r2SCAN, against HSE06's band edges predicts that substitutional Lu on the Ge site in α-Ge<sub>3</sub>N<sub>4</sub> has an acceptor level above the VBM of 0.81 eV, a deepest defect level measured from the nearest band edge of 0.81 eV, a defect-related photoluminescence (PL) peak energy of 2.36 eV and a classical capture barrier of 2.25 eV.
r2SCAN+rVV10 gives monoclinic TaCsSBr<sub>4</sub>(1 0 0) (space group C2, monoclinic) a χ (semilocal DFT) of 4.64 eV and an ionisation energy I at the semilocal level of 6.96 eV.
the study of a defect (r2SCAN, against HSE06's band edges) gives Fe on V's site in α-Zn2V2O7 (space group C2/c) a defect formation energy (DFE) with E<sub>F</sub> at the center of the band gap, under defect-favoring growth conditions of 2.27 eV.
r2SCAN predicts that monoclinic FeMnSi<sub>2</sub> (space group P2<sub>1</sub>, monoclinic) has a formation energy from the elements of -0.3 eV atom⁻¹.
r2SCAN predicts that orthorhombic RuNb<sub>5</sub>(1 3 1) (space group Cmmm, orthorhombic) has a workfunction of 4.4 eV.
r2SCAN predicts that A15 W<sub>3</sub>Si(2 2 1) (space group Pm-3n, cubic) has a workfunction of 4.3 eV.
r2SCAN+rVV10 gives orthorhombic GaNi<sub>2</sub>Ce (space group Pmma, orthorhombic) a cell volume per atom of 16 Å³/atom.
r2SCAN+rVV10 gives Sr5Bi2O2 (space group P4/mmm) a magnetization M of 0.0 μB/atom.
r2SCAN+rVV10 predicts that cubic Zn<sub>3</sub>Sc<sub>3</sub>N(1 1 1) (space group Fd-3m, cubic) has a surface formation energy of 1.7 J m⁻².
RPBE predicts that Nb<sub>4</sub>SiC<sub>3</sub> MAX phase(0001) (slab: large) has a RPBE ΔE<sub>ads</sub>(*N) of -1.59 eV.
r2SCAN+rVV10 predicts that tetragonal BeZnSi<sub>2</sub>N<sub>4</sub>(1 1 0) (space group I-4, tetragonal) (remark: from the mean of two faces 0.9 eV apart) has a χ (semilocal DFT) of 2.67 eV and an ionisation energy I at the semilocal level of 6.66 eV.
rev-vdW-DF2 predicts that trigonal Al<sub>2</sub>Mg<sub>2</sub>Se<sub>5</sub> (space group P-3m1, trigonal) has a formation energy from the elements of -1.1 eV atom⁻¹.
the study of adsorption in HSE06+D4 (starting from r2SCAN+rVV10's structures) predicts that the (110) surface of half-Heusler NbRuSb (space group F-43m) (remark: at this coverage) has a HSE06-D4 E<sub>ad</sub> of H of -0.76 eV.
r2SCAN gives rhombohedral Hf<sub>4</sub>UN<sub>5</sub> (space group R-3m, rhombohedral) (remark: the magnetic order is undecided) a magnetization M of 0.0 μB/atom.
r2SCAN gives orthorhombic AlPdCa (space group Pbcm, orthorhombic) a shear modulus G of 31 GPa and a modulus of elasticity in tension of 81 GPa.
Measurements on TiF3 (R-3c) find a volume of 14.53 Å³/atom (diffraction). r2SCAN+U predicts that monoclinic TiF<sub>3</sub> (space group C2/c, monoclinic) has a cell volume per atom of 14 Å³/atom.
PBEsol gives rhombohedral Al<sub>3</sub>VZr<sub>2</sub> (space group R-3m, rhombohedral) a shear modulus G of 88 GPa and a modulus of elasticity in tension of 214 GPa.
r2SCAN gives tetragonal Ga<sub>3</sub>Ir(1 1 1) (space group P4<sub>2</sub>/mnm, tetragonal) a surface formation energy of 0.8 J m⁻².
r2SCAN predicts that tetragonal SnLi<sub>2</sub>N<sub>2</sub> (space group I-42d, tetragonal) has a bulk modulus of 87 GPa.
r2SCAN+rVV10 predicts that melilite-type ZnBa<sub>2</sub>Ge<sub>2</sub>OS<sub>6</sub> has a hole polaron level depth (ε<sub>pol</sub> − E<sub>VBM</sub>) of 1.64 eV and an E<sub>ST</sub> (hole) of 0.573 eV.
r2SCAN+U predicts that triclinic NbMn<sub>7</sub>Li<sub>16</sub>Te<sub>8</sub>O<sub>48</sub> (space group P1, triclinic) has a crystal density of 5.15 g/cc and an energy relative to competing phases of 67 meV atom⁻¹.
r2SCAN+rVV10 predicts that ordered Rb$_{0.5}$K$_{1.5}$SeO$_{3}$ (space group P$\bar{3}$, #147) has a hole polaron level depth (ε<sub>pol</sub> − E<sub>VBM</sub>) of 2.01 eV and an E<sub>ST</sub> (hole) of 0.862 eV.
the study of doping limits (r2SCAN, against HSE06's band edges) predicts that stannite Cu2ZnSiTe4 (space group I-42m) has an E<sub>C</sub> − E<sub>F</sub> at the n-type doping limit of 0.66 eV and a Fermi-level limit for hole doping, measured upward from the top of the valence band of -0.11 eV.
r2SCAN+rVV10 gives orthorhombic Cu<sub>2</sub>GeTe<sub>3</sub>(0 1 0) (space group Imm2, orthorhombic) a surface formation energy of 0.5 J m⁻².
r2SCAN predicts that orthorhombic Tl<sub>2</sub>Sm (space group Cmmm, orthorhombic) has a formation energy from the elements of -0.4 eV atom⁻¹.
r2SCAN gives rhombohedral YInB<sub>2</sub>O<sub>6</sub> (space group R-3, rhombohedral) a formation energy from the elements of -2.8 eV atom⁻¹.
r2SCAN predicts that tetragonal TiCu<sub>4</sub>Te<sub>4</sub> (space group I-42m, tetragonal) has a formation energy from the elements of -0.4 eV atom⁻¹.
r2SCAN predicts that RhBe8Sn3Si4As16 (space group I-4) has a magnetization M of 0.0 μB/atom.
r2SCAN predicts that orthorhombic Zn<sub>5</sub>Ir<sub>3</sub> (space group Cmmm, orthorhombic) has a magnetization M of 0.0 μB/atom.
r2SCAN predicts that a neutral Zr vacancy in Tl2Zr3Te6 (space group C2/m) has a total magnetic moment difference (cell with one vacancy minus perfect cell) of 0.00 Bohr magnetons.
r2SCAN predicts that orthorhombic SnRh<sub>2</sub>Sb (space group Pmc2<sub>1</sub>, orthorhombic) has a crystal density of 9.99 g/cc, an energy relative to competing phases of -21 meV atom⁻¹, a cohesion energy of 4.73 eV atom⁻¹ and a DOS(E<sub>F</sub>) of 0.17 per eV per atom.
r2SCANh gives SnO(SO4) (space group C2/c) a formation energy from the elements of -1.5 eV atom⁻¹.